According to rVV10, fluorite ThO2 has a bulk modulus of 186 GPa. When it is measured, the bulk modulus is 193 GPa (fluorite).

At the vdW-DF-cx level, Cr5Ge3 (I4/mcm) (remark: in its own antiferromagnetic order) shows a magnetic moment of 0.0 μB per atom.

According to r²SCAN+D4, orthorhombic Al2W3O12 (remark: the highest polar mode's) has a TO phonon at Γ of 1062 cm⁻¹.

According to HSE06, corrected for spin-orbit coupling, monoclinic Pr2Te4O11 (C2/c, No. 15) has a formation energy of -1.8 eV per atom.

According to r²SCANh, rock-salt SrSe has a TO phonon at Γ of 137 cm⁻¹. Experimentally, SrSe (Fm-3m) has a zone-centre TO phonon of 141 cm⁻¹.

According to revPBE+D3, orthorhombic RbC8 (Fddd, No. 70) has a lattice constant a of 4.972 Å, a lattice constant b of 8.612 Å and a lattice constant c of 22.407 Å. Experimentally, RbC8 (Fddd) has a = 4.95, c = 22.78 Å (on the paper's own axes).

According to r²SCANh, Ba3MgTa2O9 (P-3m1) has a calculated band gap of 4.7 eV.

According to r²SCAN0, zinc-blende AgI (remark: of the electrons alone, at long wavelengths) has a refractive index of 2.02 and a birefringence of 0.000. Experimentally, it has a refractive index of 2.22 (sphalerite, at 589 nm). Experimentally, AgI (iodyrite, P63mc) has a size of the birefringence of 0.01 (single crystal, at 589 nm).

At the HSEsol level, A15 Nb3Pb (Pm-3n) shows a lattice constant a of 5.289 Å. As measured, it has a = 5.27 Å (Cr3Si type).

According to vdW-DF3-opt2, cubic Bi4Si3O12 (I-43d, No. 220) has a volume of 14 Å³ per atom. As measured, it has a volume of 14.32 Å³/atom (diffraction).

At the HSE06 hybrid DFT level, rhombohedral NaLuS2 (R-3m, No. 166) shows a volume of 22 Å³ per atom. When it is measured, the volume is 21.69 Å³/atom (300 K, diffraction).

At the BLYP level, cubic CeOs4P12 (Im-3, No. 204) shows a lattice constant a of 8.270 Å. As measured, it has a = 8.063 Å (filled skutterudite, LaFe4P12 type).

At the r²SCANh level, orthorhombic OsB2 shows a lattice constant a of 2.864 Å, a lattice constant b of 4.674 Å and a lattice constant c of 4.071 Å. As measured, OsB2 (Pmmn) has a = 2.873 Å (powder XRD, on the paper's own axes).

According to revPBE, LBO (LiB3O5) (Pna21, No. 33) (remark: it relaxed far from the starting structure) has a formation energy of -2.3 eV per atom. As measured, it has a formation enthalpy of -2335.9 kJ/mol (orthorhombic, 298 K).

At the r2SCAN meta-GGA level, half-Heusler HfPdSn shows a volume of 21 Å³ per atom. In the lab, it shows a volume of 20.83 Å³/atom (diffraction).

At the G₀W₀@HSE06 level, chalcopyrite ZnGeP2 (on the r2SCAN structure) shows a calculated least direct gap of 2.24 eV. When ZnGeP2 (I-42d) is measured, the smallest direct gap is 2.37 eV (chalcopyrite, 298 K).